Calculated properties

Formula  Space group  Case  Theory  Remark  Result  experiment
rhombohedral bismuth telluride  R3̄m  -  r2SCAN+D3  -  C33 31.5 GPa; C44 19.0 GPa; C66 25.6 GPa  C33 = 47.7 GPa (280 K, ultrasound), C44 = 27.38 GPa (single crystal, 300 K, sound velocity), C66 = 23.35 GPa (single crystal, 300 K, sound velocity)
B1 calcium telluride  -  -  HSEsol  -  calculated Eg 2.18 eV  optical gap = 4.1 eV
orthorhombic heptachromium tricarbide  -  -  B3LYP  -  magnetic moment 0.40 μB per atom  -
Sc₅Ga₃  P6₃/mcm  -  r2SCAN+D4  -  cell parameter a 8.054 Å; lattice parameter c 5.914 Å  a = 8.067, c = 6.036 Å (Si3Mn5 type)
monazite-type samarium phosphate  -  -  DFT (LDA)  -  atomic volume 11.4 Å^3/atom  volume = 11.76 Å³/atom (diffraction)
lime (calcium oxide)  -  -  PBE0  without LO-TO splitting  ω_max(Γ) 279 cm⁻¹  highest zone-centre phonon = 311 cm⁻¹
cubic GaMo₄S₈  -  -  vdW-DF-cx  -  cell parameter a 9.696 Å  a = 9.73 Å (single crystal, X-ray diffraction)
strontianite (strontium carbonate)  Pnma  single point on the r2SCAN geometry  RPA  Reuss's bound; only a stand-in for this quantity  incompressibility 63 GPa  bulk modulus = 62 GPa (powder, high-pressure X-ray diffraction)